First-principles data

Calculations on cubic MnZrF6 (Fm-3m) (-1% biaxial strain in the (001) plane) with PET-OMat-S (machine-learned potential) yield a cell volume per atom of 17.7 Å3/atom.

With DFT (PBEsol), we obtain for γ-cesium lead iodide (Pnma) (+0.5% biaxial strain in the (001) plane) a cell volume per atom of 44.0 Å3/atom. Measurements on unstrained CsPbI3 (Pnma) find a volume of 44.51 Å³/atom (295 K, diffraction).

Calculations on AuScS2 (P3m1) with DFT (PBEsol) yield a cell volume per atom of 19.9 Å3/atom.

Calculations on cadmium sulfide (CdS) (P3221) with HSE06+D3(BJ) (remark: doubtful) yield a cell volume per atom of 19.5 Å3/atom. Measurements on CdS (F-43m) find a volume of 24.81 Å³/atom (diffraction).

With DFT-LDA, we obtain for In3NSb2 (P3m1) a cell volume per atom of 27.0 Å3/atom.

Calculations on ordered Mg0.2Cd0.8O (I-4) (-0.75% uniaxial strain along [001]) with HSE06 hybrid DFT yield a cell volume per atom of 15.3 Å3/atom.

Calculations on TiZrBa2O6 (Fm-3m) (+0.75% uniaxial strain along [111]) with rigid-ion Morse (force field) yield a cell volume per atom of 13.8 Å3/atom.

With BLYP, we obtain for AuAg2NaS2 (C2/m) a cell volume per atom of 28.1 Å3/atom.

With SevenNet-l3i5 (machine-learned potential), we obtain for BaMgBiH (P4/nmm) a cell volume per atom of 27.6 Å3/atom.

Calculations on Ga5In3N6As2 (P3m1) with MACE-MPA-0 (machine-learned potential) yield a cell volume per atom of 16.4 Å3/atom.

Calculations on Mn2N (P63/mmc) (+2.4% biaxial strain in the (0001) plane) with r2SCAN meta-GGA yield a cell volume per atom of 8.9 Å3/atom.

Calculations on ZnRh5 (P4/mmm) (+2.4% biaxial strain in the (001) plane) with SevenNet-0 (machine-learned potential) yield a cell volume per atom of 14.4 Å3/atom.

Calculations on Sn4CdSe5 (I4/m) with SevenNet-l3i5 (machine-learned potential) yield a cell volume per atom of 26.9 Å3/atom.

Calculations on Al6P2AsSb3 (P3m1) (-3% biaxial strain in the (11-20) plane) with PET-OMAD-S (machine-learned potential) yield a cell volume per atom of 24.1 Å3/atom.

Calculations on B2NP (P-4m2) with r2SCAN meta-GGA yield a cell volume per atom of 8.7 Å3/atom.

With PBEsol+D3(BJ), we obtain for zinc-blende magnesium selenide (-2.4% biaxial strain in the (111) plane) a cell volume per atom of 24.7 Å3/atom.